First-principles data

evGW@r2SCAN run on GaSbO4 [C2/m] finished: calculated band gap = 4.39 eV
HSEsol run on LuVPO [Pmma], -1% biaxial strain in the (100) plane finished: calculated band gap = 1.04 eV
GLLB-SC run on Hf2Ti2SnS10 [C2/m] finished: calculated band gap = 1.16 eV
HSE06 run on CsLuZnF6 [P312], on the lattice of CsScZnF6 finished: calculated band gap = 7.73 eV
r2SCAN+rVV10 run on AlBN2 [C2/m] finished: calculated band gap = 3.45 eV
revM06 run on CBrN [I4mm] finished: calculated band gap = 7.93 eV
HSE06 run on BiTaO4 [Cmcm] finished: calculated band gap = 3.48 eV [lab value: BiTaO4 (P-1): band gap = 2.77 eV (powder, UV-visible diffuse reflectance)]
HSEsol+SOC run on CaSiCl6 [Fm-3m] finished: calculated band gap = 3.65 eV
OFR2 run on 1T-HfTe2, +1.6% uniaxial strain along [11-20] finished: calculated band gap = 0.00 eV
HISS run on Ta5Hf4Ni [P4/mmm] finished: calculated band gap = 0.00 eV
r2SCANh run on B6P3AsSb2 [P3m1] finished: calculated band gap = 0.86 eV
LDA run on TiCu5 [F-43m] finished: calculated band gap = 0.00 eV
vdW-DF-C09 run on CsAs4N3O6 [P6/mmm] finished: calculated band gap = 2.57 eV
HSE06 run on Sr3MnN3 [P63/m], +0.5% biaxial strain in the (0001) plane finished: calculated band gap = 0.00 eV
sX-LDA run on HfZrMoTiO8 [P222], +0.8% uniaxial strain along [010] finished: calculated band gap = 2.14 eV
HSE06 run on Hg2TeS [P1], +1.2% uniaxial strain along [100] finished: calculated band gap = 1.28 eV